Crystal	Symmetry	System	Functional	Remark	Result	expt.
orthorhombic Cd1 Mg1 O4 Zn2	Pmm2	-3% biaxial strain in the (100) plane, other dimensions held	DFT-PBE	-	electron effective mass 0.16 m_0	-
monoclinic Mo2 Sc1 V1	P2/m	+3% biaxial strain in the (010) plane	revPBE	-	V/N 17.0 Å3/atom	-
InGaPAs	P3m1	-1.2% biaxial strain in the (0001) plane	DFT-PBEsol	-	V/N 23.6 Å3/atom	-
rhombohedral ordered CdSe₀.₂Te₀.₈	R3m	-	DFT (LDA)	-	electron effective mass 0.05 m_0	-
orthorhombic Cs2 Mn1 S2	Ibam	-	PET-OMat-S+D3(BJ) (machine-learned potential)	-	V/N 32.3 Å3/atom	volume 33.54 Å³/atom (diffraction)
trigonal Br12 Pt1 Rb4 Ti1	P3̄m1	-1.6% biaxial strain in the (0001) plane	DFT-PBEsol	doubtful	directional harmonic mean hole mass ⟨1/m_h*⟩⁻¹ 1.154 m_0	-
orthorhombic Al1 B4 Ta1	Pmmm	-	MACE-MPA-0 (machine-learned potential)	-	heat of formation -0.35 eV/atom	-
orthorhombic Ga1 N7 Sc6	Immm	-1% biaxial strain in the (100) plane	DFT-PBEsol	-	E_strained − E_unstrained 3.542 meV/atom; mean in-plane stress σ_∥ (positive = tensile) -4.997 GPa	-
tetragonal diplatinum silicide (Pt₂Si)	I4/mmm	+3.6% biaxial strain in the (110) plane, other dimensions held	LDA+SOC	-	density of states N(E) averaged over approximately E_F ± 0.2 eV 0.275 states/eV per atom; ⟨v_F⟩ 9.308 10⁵ m/s	-
BaSrHf2O6	Fm-3m	-	PW91	doubtful: the cell's symmetry or starting geometry may have kept it from a lower structure	electron effective mass 0.47 m_0	-
tetragonal La1 O1 P1 Zn1	P4/nmm	+0.5% biaxial strain in the (100) plane	DFT-PBE	-	directional harmonic mean hole mass ⟨1/m_h*⟩⁻¹ 0.418 m_0; E_strained − E_unstrained 0.380 meV/atom; mean in-plane stress σ_∥ (positive = tensile) 0.762 GPa	-
CaMn2PAs	I4mm	-	TPSS	doubtful: it includes the strain energy of another functional's geometry	heat of formation -0.66 eV/atom	-
monoclinic Al2 As6 Ga3 In1	C2	+5.4% shear strain between [001] and [010]	DFT-PBE	-	electron effective mass 0.04 m_0	-
C1 Ge2 O2	-	nanosheet, +3% biaxial strain in its plane	PET-MAD-S 1.6 (machine-learned potential)	without LO-TO splitting	ω_max(Γ) 794 1/cm	-
akimotoite (magnesium metasilicate)	R3̄	-	MS2	-	calculated band gap 6.71 eV	MgSiO3 (enstatite, Pbca): band gap 8.8 eV (300 K, normal-incidence specular reflectance)
tetragonal BaTiO3	P4mm	-0.5% biaxial strain in the (100) plane	DFT-r2SCAN	-	V/N 12.9 Å3/atom	unstrained BaTiO3 (P4mm): volume 12.81 Å³/atom (298 K, diffraction)